DFT results

Compound  Symmetry  Functional  Volume [Å3/atom]  experiment
LiZn2ScS4  P-3m1  r²SCAN+rVV10  19  -
Hf4NiB  Pc  DFT (r2SCAN)  17  -
RhVS4  Pnma  r²SCAN+rVV10  17  -
CrRh2Pt  P4/mmm  DFT (r2SCAN)  14  -
aluminum tantalate  C2/m  DFT (r2SCAN)  12  volume 11.73 Å³/atom (diffraction)
Mn2CuSbN  P4/mmm  DFT (r2SCAN)  14  -
InAl3N4  R3m  DFT (r2SCAN)  12  -
BaLa2MoO6  P2_1  DFT (r2SCAN)  15  -
Sr2CuSbO6  I4/m  r²SCAN+U  12  -
Ba4YZnRuMoO12  Pmmn  r²SCAN+U+rVV10  14  -
Fe2GeO5  P4_2/mbc  hybrid DFT (HSE06)  11  -
InNbWN4  Pmma  DFT (r2SCAN)  12  -